Simulation summary

Task: estimate the DFT-PBE result for rhombohedral Hf2Ti2CN3 [R-3m, no. 166] (uniaxially strained by +4.5% along [0001]).
Answer: unit cell dimension a 3.118 angstrom, unit-cell edge length c 31.81 angstrom, density ρ 9.425 g/cm^3, mean nearest-neighbor separation 2.219 angstrom, min. Ti–1NN distance 2.169 angstrom and distance from Ti to its farthest first-shell neighbor 2.221 angstrom

Task: estimate the DFT-PBEsol result for YInGa2O6 [R3].
Answer: formation energy from the elements -2.27 eV per atom

Task: estimate the optB86b-vdW result for InGaNSb [P3m1] (remark: doubtful: it includes the strain energy of another functional's geometry).
Answer: formation energy from the elements 0.02 eV per atom

Task: estimate the DFT-PBEsol result for orthorhombic CsTiOSe [Pmm2, no. 25] (using the RbTiOSe cell parameters).
Answer: D(E) averaged from about 0.2 eV below to about 0.2 eV above E_F 0.530 states/eV per atom, ⟨v_F⟩ 2.055 10⁵ m/s, near-E_F spin polarization 81.32 % and maximum local spin moment 0.639 μB

Q: What does DFT (LDA) give for monoclinic yttrium gallium aluminum nitride YGa2AlN4 [P2/m, no. 10] (using the YSc2AlN4 cell parameters)?
A: The arithmetic mean of the Voigt and Reuss shear moduli is 63.36 GPa, the Young's modulus (Voigt–Reuss–Hill average) is 164.0 GPa, the Poisson's ratio (Hill) is 0.294, the longitudinal acoustic velocity (polycrystalline average) is 6.123 km/s and the speed of sound (shear waves, polycrystal) is 3.307 km/s.

Task: estimate the PET-OMat-S (machine-learned potential) result for lithiophilite (LiMnPO4) ((001) in-plane biaxial strain of +1.2%).
Answer: V/N 11.3 Å3/atom
Experimentally, unstrained LiMnPO4 (Pnma) has a volume of 10.81 Å³/atom (diffraction).

Task: estimate the DFT-PBE result for hexagonal ordered Pd2Ge0.5Si0.5 [P-6m2, no. 187] (P = 3 GPa).
Answer: volume change -1.831 %

Q: What does PET-MAD-S 1.6 (machine-learned potential) give for monoclinic In2CuSn intermetallic [P2_1/m, no. 11] (remark: without LO-TO splitting)?
A: The maximum zone-center phonon frequency (no LO-TO splitting) is 182 1/cm.

Task: estimate the r2SCAN+D3(BJ) result for orthorhombic Sb2Se3 ((100) in-plane biaxial strain of -1.5%).
Answer: unit cell dimension a 12.20 angstrom, unit-cell parameter b 3.926 angstrom, unit-cell edge length c 11.36 angstrom, density ρ 5.866 g/cm^3, mean nearest-neighbor separation 2.650 angstrom and min. Sb–1NN distance 2.606 angstrom
Experimentally, Sb2Se3 (Pnma) has a = 11.788, b = 3.979, c = 11.635 Å (300 K, powder XRD, on the paper's own axes). Experimentally, unstrained Sb2Se3 (orthorhombic, Pnma) has a density of 5.81 g/cm³ (298 K).

Q: What does DFT-PBE give for monoclinic Ga2Al2N3As [Cm, no. 8] (uniaxially strained by -0.75% along [001])?
A: The D(E) averaged from about 0.2 eV below to about 0.2 eV above E_F is 0.059 states/eV per atom, the strain energy is 0.391 meV atom⁻¹ and the uniaxial stress (tension positive) is -1.257 GPa.

Task: estimate the rev-vdW-DF2 result for trigonal Ge2Ti2Te5 [P-3m1, no. 164] ((11-20) in-plane biaxial strain of +1.5%).
Answer: unit cell dimension a 3.848 angstrom, unit-cell edge length c 18.82 angstrom, density ρ 6.120 g/cm^3, mean nearest-neighbor separation 2.825 angstrom, min. Ge–1NN distance 2.918 angstrom and distance from Ge to its farthest first-shell neighbor 2.925 angstrom

Q: What does MACE-MPA-0 (machine-learned potential) give for trigonal TaGeSi [P3_212, no. 153] ((11-20) in-plane biaxial strain of -1%)?
A: The V/N is 15.0 Å3/atom.

Task: estimate the PET-MAD-S 1.6 (machine-learned potential) result for cubic ordered GaSb0.25As0.75 [P-43m, no. 215].
Answer: V/N 24.3 Å3/atom

Q: What does DFT-PBE give for InSc2GaN4 [I-4m2] (+1.5% shear strain between [100] and [001])?
A: The strain energy is 0.375 meV atom⁻¹ and the shear stress is 1.940 GPa.

Task: estimate the rigid-ion Morse (force field) result for tetragonal titanium oxide TiO2 [P4_2/mnm, no. 136] (using the SnO2 cell parameters).
Answer: C44 54.84 GPa, Poisson's ratio (Hill) 0.246, longitudinal acoustic velocity (polycrystalline average) 7.296 km/s, speed of sound (shear waves, polycrystal) 4.237 km/s and θ_D^el 612.0 K
When unstrained TiO2 (phase not stated) is measured, the Poisson's ratio is 0.28 (polycrystal, 298 K). When unstrained TiO2 (rutile, P42/mnm) is measured, the longitudinal speed of sound is 9.253 km/s (single crystal, 298 K, Hill average from single-crystal constants, ultrasonic pulse), the transverse speed of sound is 5.04 km/s and the Debye temperature is 778 K (295 K, calorimetric, specific heat).

Q: What does PET-OMat-S (machine-learned potential) give for monoclinic GeBiSbTe4 [P2/m, no. 10]?
A: The V/N is 31.1 Å3/atom.